Task: estimate the SevenNet-0 (machine-learned potential) result for tetragonal Mn$_{6}$InSnC$_{2}$ (#123).
Answer: elastic stiffness coefficient c$_{44}$ 37.84 GPa

Q: What does MACE-MPA-0+D3(BJ) (machine-learned potential) give for trigonal Cd$_{2}$HgZn$_{3}$Te$_{6}$ (#156)?
A: The elastic stiffness coefficient c$_{44}$ is 11.67 GPa.

Q: What does PET-OMat-S (machine-learned potential) give for rhombohedral Y$_{2}$Sc$_{4}$AlN$_{7}$ (#160)?
A: The elastic stiffness coefficient c$_{44}$ is 121.6 GPa, the Poisson's ratio (Hill) is 0.226, the longitudinal wave velocity of the polycrystalline aggregate is 8.518 km s⁻¹, the aggregate shear-wave velocity V$_{S}$ is 5.068 km s⁻¹ and the Debye temperature Θ$_{D}$ from the average sound velocity is 730.0 K.

Experiment gives Ir (Fm-3m) a C44 of 256 GPa (single crystal, 300 K), a Poisson's ratio of 0.26, a longitudinal speed of sound of 5380 m/s (fcc, 293 K), a transverse speed of sound of 3050 m/s (fcc) and a Debye temperature of 420 K (cubic).
Q: What does PBEsol give for fcc Ir (Fm-3m)?
A: The elastic stiffness coefficient c$_{44}$ is 282.4 GPa, the Poisson's ratio (Hill) is 0.243, the longitudinal wave velocity of the polycrystalline aggregate is 5.614 km s⁻¹, the aggregate shear-wave velocity V$_{S}$ is 3.271 km s⁻¹ and the Debye temperature Θ$_{D}$ from the average sound velocity is 447.4 K.

Task: estimate the Stillinger-Weber (force field) result for tetragonal ordered HgSe$_{0.2}$Te$_{0.8}$ (#82).
Answer: elastic stiffness coefficient c$_{44}$ 18.39 GPa

Q: What does PET-OMat-S (machine-learned potential) give for Co2AgCu2 (R-3m)?
A: The elastic stiffness coefficient c$_{44}$ is 37.19 GPa, the Poisson's ratio (Hill) is 0.342, the longitudinal wave velocity of the polycrystalline aggregate is 4.772 km s⁻¹, the aggregate shear-wave velocity V$_{S}$ is 2.337 km s⁻¹ and the Debye temperature Θ$_{D}$ from the average sound velocity is 334.6 K.

Task: estimate the PBEsol result for cubic NiIn$_{2}$ (#225).
Answer: elastic stiffness coefficient c$_{44}$ 37.01 GPa, Poisson's ratio (Hill) 0.311, longitudinal wave velocity of the polycrystalline aggregate 4.200 km s⁻¹, aggregate shear-wave velocity V$_{S}$ 2.198 km s⁻¹ and Debye temperature Θ$_{D}$ from the average sound velocity 273.4 K

Q: What does SevenNet-0 (machine-learned potential) give for tetragonal Sc$_{2}$InYN$_{4}$ (#123)?
A: The elastic stiffness coefficient c$_{44}$ is 94.61 GPa.

Task: estimate the SevenNet-l3i5 (machine-learned potential) result for trigonal BaSr$_{2}$Hf$_{3}$O$_{9}$ (#164).
Answer: elastic stiffness coefficient c$_{44}$ 107.7 GPa, Poisson's ratio (Hill) 0.254, longitudinal wave velocity of the polycrystalline aggregate 6.153 km s⁻¹, aggregate shear-wave velocity V$_{S}$ 3.535 km s⁻¹ and Debye temperature Θ$_{D}$ from the average sound velocity 480.4 K

Q: What does MACE-MPA-0 (machine-learned potential) give for trigonal NbMoCN (#156)?
A: The elastic stiffness coefficient c$_{44}$ is 117.5 GPa, the Poisson's ratio (Hill) is 0.329, the longitudinal wave velocity of the polycrystalline aggregate is 7.776 km s⁻¹, the aggregate shear-wave velocity V$_{S}$ is 3.928 km s⁻¹ and the Debye temperature Θ$_{D}$ from the average sound velocity is 593.5 K.

Q: What does SevenNet-0 (machine-learned potential) give for rhombohedral ordered InGa$_{0.5}$Al$_{0.5}$O$_{3}$ (#146)?
A: The elastic stiffness coefficient c$_{44}$ is 57.49 GPa, the Poisson's ratio (Hill) is 0.310, the longitudinal wave velocity of the polycrystalline aggregate is 6.238 km s⁻¹, the aggregate shear-wave velocity V$_{S}$ is 3.272 km s⁻¹ and the Debye temperature Θ$_{D}$ from the average sound velocity is 489.0 K.

Task: estimate the PET-MAD-S 1.6+D3(BJ) (machine-learned potential) result for BiTeF (P63mc).
Answer: elastic stiffness coefficient c$_{44}$ 3.15 GPa and Poisson's ratio (Hill) 0.352

Task: estimate the PBEsol result for B2 TiRu (#221).
Answer: elastic stiffness coefficient c$_{44}$ 92.89 GPa, Poisson's ratio (Hill) 0.288, longitudinal wave velocity of the polycrystalline aggregate 6.662 km s⁻¹, aggregate shear-wave velocity V$_{S}$ 3.635 km s⁻¹ and Debye temperature Θ$_{D}$ from the average sound velocity 499.3 K

Task: estimate the LDA result for Bi3SbSe6 (R3m).
Answer: elastic stiffness coefficient c$_{44}$ 35.19 GPa and Poisson's ratio (Hill) 0.245

Task: estimate the MEAM (force field) result for tetragonal Mn$_{5}$Fe$_{3}$ (#139).
Answer: elastic stiffness coefficient c$_{44}$ 67.70 GPa, Poisson's ratio (Hill) 0.363, longitudinal wave velocity of the polycrystalline aggregate 5.283 km s⁻¹, aggregate shear-wave velocity V$_{S}$ 2.451 km s⁻¹ and Debye temperature Θ$_{D}$ from the average sound velocity 357.1 K

Q: What does MACE-MPA-0 (machine-learned potential) give for hexagonal Ni$_{6}$TaGeSi (#174)?
A: The elastic stiffness coefficient c$_{44}$ is 49.39 GPa.

Task: estimate the PET-OMat-S (machine-learned potential) result for rhombohedral Ru$_{2}$NiAg (#166).
Answer: elastic stiffness coefficient c$_{44}$ 63.76 GPa, Poisson's ratio (Hill) 0.312, longitudinal wave velocity of the polycrystalline aggregate 5.325 km s⁻¹, aggregate shear-wave velocity V$_{S}$ 2.785 km s⁻¹ and Debye temperature Θ$_{D}$ from the average sound velocity 384.8 K

Task: estimate the PBE+D3(BJ) result for trigonal ordered ZrS$_{1.5}$Se$_{0.5}$ (#156).
Answer: elastic stiffness coefficient c$_{44}$ 4.97 GPa and Poisson's ratio (Hill) 0.322

Task: estimate the LDA result for Ag3NbS4 (P-43m).
Answer: elastic stiffness coefficient c$_{44}$ 9.89 GPa, Poisson's ratio (Hill) 0.301, longitudinal wave velocity of the polycrystalline aggregate 3.514 km s⁻¹, aggregate shear-wave velocity V$_{S}$ 1.875 km s⁻¹ and Debye temperature Θ$_{D}$ from the average sound velocity 213.8 K

Q: What does MACE-MPA-0 (machine-learned potential) give for hexagonal Ta$_{2}$VN$_{3}$ (#189)?
A: The elastic stiffness coefficient c$_{44}$ is 97.16 GPa and the Poisson's ratio (Hill) is 0.445.

Q: What does PET-OMat-S (machine-learned potential) give for trigonal NiZnSn$_{2}$ (#164)?
A: The elastic stiffness coefficient c$_{44}$ is 32.52 GPa, the Poisson's ratio (Hill) is 0.317, the longitudinal wave velocity of the polycrystalline aggregate is 3.900 km s⁻¹, the aggregate shear-wave velocity V$_{S}$ is 2.018 km s⁻¹ and the Debye temperature Θ$_{D}$ from the average sound velocity is 248.9 K.

Experiment gives H2NiO2 (P-3m1) an ordered moment of 2 μB (beta, brucite type, powder, for Ni, neutron diffraction).
Q: What does r²SCAN+rVV10 give for beta-H$_{2}$NiO$_{2}$ (C2/m before relaxation)?
A: The elastic stiffness coefficient c$_{44}$ is 41.35 GPa, the maximum local spin moment is 1.686 μB, the total-energy difference E − E_P$\bar{3}$m1 is -0.02 meV per atom and the Poisson's ratio (Hill) is 0.245.

Task: estimate the SevenNet-l3i5+D3(BJ) (machine-learned potential) result for Cd3Zn4S4Se3 (R3m).
Answer: elastic stiffness coefficient c$_{44}$ 11.08 GPa

Task: estimate the PBE result for trigonal ordered In$_{0.5}$Ga$_{0.5}$P$_{0.5}$Sb$_{0.5}$ (#156).
Answer: elastic stiffness coefficient c$_{44}$ 22.96 GPa

When Au (Fm-3m) is measured, the C44 is 42 GPa (fcc), the Poisson's ratio is 0.44 (polycrystal, 295 K), the longitudinal speed of sound is 3240 m/s (293 K, hard drawn), the transverse speed of sound is 1200 m/s (293 K, hard-drawn) and the Debye temperature is 178 K (fcc, 298 K, calorimetric).
Q: What does PBE give for cubic Au (gold) (#225)?
A: The elastic stiffness coefficient c$_{44}$ is 28.68 GPa, the Poisson's ratio (Hill) is 0.432, the longitudinal wave velocity of the polycrystalline aggregate is 3.041 km s⁻¹, the aggregate shear-wave velocity V$_{S}$ is 1.051 km s⁻¹ and the Debye temperature Θ$_{D}$ from the average sound velocity is 135.3 K.

Task: estimate the MACE-MPA-0 (machine-learned potential) result for hexagonal ScY$_{2}$AlO$_{6}$ (#187).
Answer: elastic stiffness coefficient c$_{44}$ 95.82 GPa, Poisson's ratio (Hill) 0.309, longitudinal wave velocity of the polycrystalline aggregate 7.323 km s⁻¹, aggregate shear-wave velocity V$_{S}$ 3.852 km s⁻¹ and Debye temperature Θ$_{D}$ from the average sound velocity 545.6 K

Q: What does PBEsol give for PbSn2SSe2 (P3m1)?
A: The elastic stiffness coefficient c$_{44}$ is 50.50 GPa, the Poisson's ratio (Hill) is 0.263, the longitudinal wave velocity of the polycrystalline aggregate is 3.840 km s⁻¹, the aggregate shear-wave velocity V$_{S}$ is 2.179 km s⁻¹ and the Debye temperature Θ$_{D}$ from the average sound velocity is 243.2 K.

Q: What does PET-OMat-S (machine-learned potential) give for trigonal Y$_{3}$Sc$_{2}$InN$_{6}$ (#156)?
A: The elastic stiffness coefficient c$_{44}$ is 93.55 GPa, the Poisson's ratio (Hill) is 0.237, the longitudinal wave velocity of the polycrystalline aggregate is 7.268 km s⁻¹, the aggregate shear-wave velocity V$_{S}$ is 4.264 km s⁻¹ and the Debye temperature Θ$_{D}$ from the average sound velocity is 593.2 K.

Task: estimate the PET-OMat-S (machine-learned potential) result for hexagonal FePt$_{9}$ (#187).
Answer: elastic stiffness coefficient c$_{44}$ 26.02 GPa

Q: What does SevenNet-l3i5 (machine-learned potential) give for tetragonal CoRuCuAl (#119) (remark: doubtful: it relaxed to a cell whose proportions differ from the given one's by over 8%)?
A: The elastic stiffness coefficient c$_{44}$ is 51.80 GPa and the Poisson's ratio (Hill) is 0.408.

Q: What does PBEsol give for WZn3 (Pm-3m)?
A: The elastic stiffness coefficient c$_{44}$ is 110.7 GPa, the Poisson's ratio (Hill) is 0.279, the longitudinal wave velocity of the polycrystalline aggregate is 5.002 km s⁻¹, the aggregate shear-wave velocity V$_{S}$ is 2.768 km s⁻¹ and the Debye temperature Θ$_{D}$ from the average sound velocity is 382.6 K.

Q: What does PET-OMat-S (machine-learned potential) give for Zr2AgC (P63/mmc)?
A: The elastic stiffness coefficient c$_{44}$ is 30.80 GPa, the Poisson's ratio (Hill) is 0.321, the longitudinal wave velocity of the polycrystalline aggregate is 4.854 km s⁻¹, the aggregate shear-wave velocity V$_{S}$ is 2.494 km s⁻¹ and the Debye temperature Θ$_{D}$ from the average sound velocity is 320.7 K.